Calculated properties

InAlO3 [#194], under biaxial strain of +1% in the (0001) plane, other dimensions fixed by HSE06@PBE -> calculated band gap 3.82 eV
Zr2CN [#123], strained +3.6% in shear between [110] and [001] by WC -> calculated band gap 0.00 eV
LaAgTa2O7 [#119], +1% uniaxial deformation along [110] by GGA-PBEsol -> calculated band gap 1.31 eV
NbW [#123], constrained to the NbRu lattice by DFT-LDA -> calculated band gap 0.00 eV
ZrSiO4 [P-4m2], at 5 GPa by MS2 -> calculated band gap 2.49 eV; vs experiment: ZrSiO4 (amorphous) at ambient pressure: band gap = 6.0 eV
wurtzite AlAs [P63mc], -1.5% biaxial strain in the (0001) plane by GW (G0W0 from LDA) -> calculated band gap 2.05 eV; vs experiment: unstrained AlAs (F-43m): band gap = 2.2 eV (0 K)
InGaN2 [#166], at a pressure of 8 GPa by HSE06@PBE -> calculated band gap 1.81 eV; vs experiment: In0.5Ga0.5N (alloy, wurtzite, P63mc): band gap = 1.75 eV (film, 295 K, optical absorption)
Na3SI [#221], initialized in Pm-3m symmetry by PW91 -> calculated band gap 2.49 eV
wurtzite carborundum, +2.4% (10-10) biaxial strain by GGA-PBEsol -> calculated band gap 1.96 eV; vs experiment: unstrained SiC (2H, P63mc): band gap = 3.3 eV (298 K, indirect, approximate)
GeSi2N4 [#11], +1% (010) biaxial strain by HSE06@PBE -> calculated band gap 5.06 eV
ThCu2Sn2 [#129], +1% (001) biaxial strain by GGA-PBEsol -> calculated band gap 0.00 eV
CuAu-ordered Ga2AsSb [#115], constrained to the Al2AsSb lattice by RPBE -> calculated band gap 0.00 eV; vs experiment: unstrained GaAs0.5Sb0.5 (alloy, F-43m): band gap = 0.81 eV
Al2SeS [P3m1], +1.6% biaxial strain in the (0001) plane by GW (G0W0 from PBE) -> calculated band gap 2.13 eV
Mn3Fe3Ga2C2 [#115] by RPBE -> calculated band gap 0.00 eV
RuO4 [C2/c], at 4 GPa by rev-vdW-DF2 -> calculated band gap 2.09 eV
Ni2CuIn3 [#65] by r²SCAN -> calculated band gap 0.00 eV
Pb3SnTi2O9 [#8], -1% uniaxial deformation along [010] by PBE0 (remark: doubtful: the cell may not be fully relaxed) -> calculated band gap 4.27 eV
SnPtS4 [P2/m] by GGA-PBE -> calculated band gap 0.69 eV
CsBiF6 [R-3], -1% biaxial strain in the (0001) plane by HSE06@PBE -> calculated band gap 5.09 eV
IrCo2 [#15], -2.25% (001) biaxial strain by GGA-PBEsol -> calculated band gap 0.00 eV
wurtzite AlN [P63mc], on the lattice of GaN by GGA-PBEsol -> calculated band gap 3.17 eV; vs experiment: unstrained AlN (2H, P63mc): band gap = 6.2 eV (direct)
YScAlN3 [#13] by rSCAN -> calculated band gap 0.77 eV
smithsonite (ZnCO3) [R-3c] by r²SCAN -> calculated band gap 4.41 eV
Sn6S5Se [#38] by HSE06@PBE -> calculated band gap 0.53 eV